ordered Sn0.25Ge0.75 (11-20) in No. 156, 4.2 Å slab, dangling bonds saturated with H by DFT (PBEsol) -> valence band maximum below the vacuum level 5.34 eV
Ti2Pt2GeSi in P-4m2, P substituting for Ge, 1 in 4 by DFT (PBE) -> cell parameter a 4.189 Å, lattice constant c 5.929 Å, average bond length at the dopant site (4 nearest neighbors) 2.557 Å, relative change in volume per atom -0.667 %
ordered Mg0.25Zn0.75S in No. 156 by PET-MAD-S 1.6 (machine-learned potential) -> volume per atom 20.4 Å³/atom
Ga2InScSe6 in No. 164, As dopant on a Se site (As_{Se}) (next to 3 Ga), sublattice concentration 1/18 by DFT (r2SCAN) -> N(E) within ~0.4 eV of EF 0.260 states/eV per atom
InGa2AlP4 in R3m, neutral Al-on-Ga antisite (site 3 of 4), 48-atom cell by DFT (PBEsol) -> average outward movement of the atoms coordinating the defect site 0.003 Å, maximum host-atom displacement 0.004 Å
zinc-blende gallium(III) arsenide by rev-vdW-DF2 -> volume per atom 23.8 Å³/atom; vs experimental value: volume 22.59 Å³/atom (diffraction)
3R-molybdenum diselenide in No. 160, isolated sheet, 4L by r2SCAN+D3(BJ) (remark: doubtful) -> valence band maximum below the vacuum level 5.08 eV
zinc-blende ZnTe (1 1 0), thickness t = 6.5 Å by hybrid DFT (HSE06) -> computed Eg^dir 2.623 eV; vs experimental value: bulk ZnTe (sphalerite, F-43m): band gap 2.25 eV (at Γ)
aluminium oxide (11-20) in No. 160, thickness t = 9.1 Å by DFT (r2SCAN) -> valence band maximum below the vacuum level 6.96 eV
Cu2GaAlO4 in P-3m1 by DFT (PBEsol) -> computed Eg^dir 2.115 eV
BeMnTi2 in No. 225 by PET-OMat-S (machine-learned potential) -> volume per atom 13.0 Å³/atom
ZrSiC2 in No. 160, neutral Zr on the Si site (Zr_{Si}), 28-atom simulation cell, with respect to the elemental phases by DFT (LDA) (remark: doubtful: it includes the strain energy of another functional's geometry) -> defect formation enthalpy ΔHf -0.44 eV